[optB88-vdW] trigonal Se in P3221, +1.6% biaxial strain in the (0001) plane (remark: without LO-TO splitting): maximum zone-center phonon frequency (no LO-TO splitting) = 199 cm-1 [observed: unstrained Se (trigonal, P3121): highest zone-centre phonon 233 cm⁻¹ (vibrational spectroscopy)]
[rev-vdW-DF2] Ge2NF in Aem2: distance from germanium to the furthest atom in its first coordination sphere = 2.062 Å
[GGA-PBE] Fe8Co7Ni in P4/mmm, tetragonal, under an applied pressure of 9 GPa: length of lattice vector a = 2.809 Å, lattice constant c = 22.37 Å, ρ = 8.638 g/cm^3, ⟨dNN⟩ = 2.426 Å, minimum first-shell distance around Co = 2.416 Å, distance from cobalt to the furthest atom in its first coordination sphere = 2.432 Å
[r²SCAN] RhCu2Al6 in I4/mmm, at 3 GPa: calculated band gap Eg = 0.00 eV
[r²SCAN] Ba3SrZr2Hf2O12 in I4mm, tetragonal: electron band mass = 0.52 m₀
[r²SCAN] Al3Zn in Pm-3m: electronic DOS in a window of about ±0.2 eV centered on the Fermi energy = 0.340 states/eV per atom, average band velocity magnitude at EF = 15.17 10⁵ m/s
[PET-OMAD-S (machine-learned potential)] WMo in Cmmm, orthorhombic, -0.75% biaxial strain parallel to (010): softest optical mode frequency at q = 0 (negative if unstable) = 158.7 cm-1
[GGA-PBE] Er6MnSi2S14 in P3, trigonal: length of lattice vector a = 9.748 Å, lattice constant c = 5.714 Å
[LDA] GeSi11 in Pmm2, orthorhombic, +3% [010] uniaxial strain, lateral dimensions fixed: E_strain = 9.919 meV per atom, uniaxial stress (tension positive) = 5.182 GPa
[GGA-PBE] TaNbO5 in P21/m, monoclinic, +3% equibiaxial strain in (001), other strain components zero: ⟨dNN⟩ = 1.968 Å, minimum first-shell distance around Nb = 1.891 Å, distance from niobium to the furthest atom in its first coordination sphere = 2.311 Å
[PBE+D3] GaSe, 2D slab: electron affinity (EA) = 3.89 eV
[PBE+D3(BJ)] HfPtS2Se2 in P2/m: cell volume per atom = 21.5 Å^3/atom